Simulation summary

Formula, Space group, System, experiment, Method, Bulk modulus [GPa]
CrIr3, P63/mmc, no spin, -, r2SCAN meta-GGA, 363
B2 MgAu, -, -, -, DFT (PBE), 82
zinc-blende MnTe, -, -, "MnTe (F-43m): bulk modulus 37 GPa (film, from Brillouin-scattering elastic constants)", r2SCAN+rVV10, 42
KGdPdO3, C2/m, -, -, r2SCAN+rVV10, 91
ScTi2CuB5, Cmcm, -, -, r2SCAN meta-GGA, 203
V7B6S6, R-3, -, -, DFT (PBE), 136
BeAl2O4, P-3m1, -, BeAl2O4 (Pnma): bulk modulus 242 GPa (high-pressure X-ray diffraction), r2SCAN meta-GGA, 226
Tb3Nb2B10, P6/mmm, -, -, DFT (PBE), 207